H2CdO2 (P-3m1), Cd-site Ag, ε_biaxial = +1%, strain plane (0001) in the ordered-cell basis, doping level 1/6 by rev-vdW-DF2 → lattice parameter a 3.578 Å, c-axis lattice parameter 4.549 Å, average distance from the impurity site to the 6 nearest atoms 2.350 Å, volume change per atom -0.596 %
InScAl2O6 (P21/c), (010) surface, 5.1 Å film by HSE → computed minimum direct band gap 3.706 eV
CdZn, (11-20) film, about 9 Å thick, with Mg for the outermost Cd by GGA-PBE → mean nearest-neighbour distance 2.718 Å, distance between the outermost atomic planes 7.656 Å, distance from a substituted site to the nearest host atom in the film 2.858 Å
L12 Zr3Al, (111) surface, 10.1 Å thick film by GGA-PBE → mean nearest-neighbour distance 3.012 Å, slab thickness between the outermost nuclei 7.548 Å, min. internuclear distance 2.980 Å
Al4N3F3 (C2), (100) surface, 8.1 Å thick film by PBE0@PBE → CBM depth below vacuum 2.56 eV
CNH6F (R3m), 2D slab, 2-layer slab by PBEsol+D3(BJ) → energy of cleavage 0.52 J m⁻²
GaAl2PAs2 (P3m1), As-site S (next to 4 Al), 1/8 substitution by GGA-PBEsol → substitutional energy -0.02 eV
Hf2CN (P-3m1) by GGA-PBEsol (remark: doubtful: it includes the strain energy of another functional's geometry) → formation enthalpy -1.30 eV atom⁻¹
MnFeCo2 (Immm) by GGA-PBEsol → density of states within about 0.2 eV of the Fermi energy 1.040 states/eV per atom, ⟨v_F⟩ 2.759 10⁵ m/s, electron spin polarization in an energy window around E_F -5.86 %, maximum atom-resolved spin moment 2.709 μ_B
FeB-type titanium monosilicide (Pnma), (001) surface, 9.9 Å thick film by rev-vdW-DF2 → work function Φ 4.31 eV
ZrW2 (Fd-3m) by optB88-vdW → density of states within about 0.4 eV of the Fermi energy 0.508 states/eV per atom
Mo3CrN4 (P-3m1), (10-10) surface, 4.9 Å thick film by r²SCAN (remark: doubtful) → surface energy σ 1.75 J m⁻²
WGeSi (C2/m), (001) surface, 6.1 Å film by GGA-PBE → mean nearest-neighbour distance 2.617 Å, slab thickness between the outermost nuclei 4.950 Å, min. internuclear distance 2.597 Å
W2CrMoO12 (Cm), 2D slab, 1-layer-thick film by vdW-DF-C09 (remark: doubtful) → ionization energy 7.77 eV
hexagonal YPdAl (P-62m) by DFT-LDA (remark: doubtful: it relaxed to a cell whose proportions differ from the given one's by over 8%) → density of states within about 0.4 eV of the Fermi energy 0.660 states/eV per atom
FeCo2 (P-6m2), (11-20) surface, 4.9 Å thick film by EAM (force field) → surface energy σ 2.11 J m⁻²
Ti2Ag (I4/mmm), (110) surface, 4.0 Å thick film by LDA (VWN) → density of states within about 0.2 eV of the Fermi energy 1.477 states/eV per atom
C49 HfSi2 (Cmcm), (001) surface, 3.6 Å film by GGA-PBEsol → mean nearest-neighbour distance 2.493 Å, slab thickness between the outermost nuclei 2.114 Å, min. internuclear distance 2.377 Å
gold sesquioxide (Fdd2), O-site N (2-fold site), 16.7% N-doped by DFT-LDA → total spin moment m_s of the cell 1 μ_B, maximum atom-resolved spin moment 0.325 μ_B
ScSb3Se2Te4, Sb-site Ti (site 2 of 3) in a sheet, 1/6 substitution by HSE (remark: doubtful) → CBM depth below vacuum 4.04 eV
Pb5S3SeTe (R3m), Pb-site Al (site 1 of 5), 1/20 substitution by GGA-PBEsol → lattice parameter a 4.269 Å, c-axis lattice parameter 51.78 Å, average distance from the impurity site to the 6 nearest atoms 2.503 Å, volume change per atom -1.423 %
SnGeSeO3, sheet by GGA-PBEsol → CBM depth below vacuum 4.68 eV
GeTiO4 (P-421m), (100) surface, 4.6 Å film by GGA-PBE → computed minimum direct band gap 2.943 eV
monoclinic zirconium(IV) oxide (P21/c) by GGA-PBE → computed minimum direct band gap 3.700 eV; vs lab value: smallest direct gap = 5.3 eV (monoclinic, electron energy loss spectroscopy)
MoGe2 (Pnma), (001) surface, 8.5 Å film by rev-vdW-DF2 → density of states within about 0.2 eV of the Fermi energy 0.496 states/eV per atom
ilmenite lithium metaniobate, (11-20) surface, 10.4 Å thick film by HSE06@PBE → CBM depth below vacuum 2.59 eV; vs lab value: LiNbO3 (R3c): electron affinity = 1.5 eV
In3AlAs4 (Cm) by DFT-LDA → min. internuclear distance 2.437 Å
Ti3MoN2 (Imm2), (100) surface, 6.3 Å thick film by GGA-PBEsol → density of states within about 0.2 eV of the Fermi energy 0.777 states/eV per atom
TiSnS2Se2 (P2/m), 2D slab, 1-layer-thick film by GGA-PBEsol → work function Φ 5.90 eV
IrCoGeSi (P21), (100) surface, 4.6 Å thick film by optB88-vdW (remark: doubtful: it includes the strain energy of another functional's geometry) → surface energy σ 1.35 J m⁻²
dinickel boride (I4/mcm) by GGA-PBEsol → density of states within about 0.2 eV of the Fermi energy 0.626 states/eV per atom
SnSi3Ge4 (Amm2), Ge-site As (next to 2 Si and 2 Sn), 1/16 substitution by DFT-LDA (remark: doubtful: it includes the strain energy of another functional's geometry) → substitutional energy 0.34 eV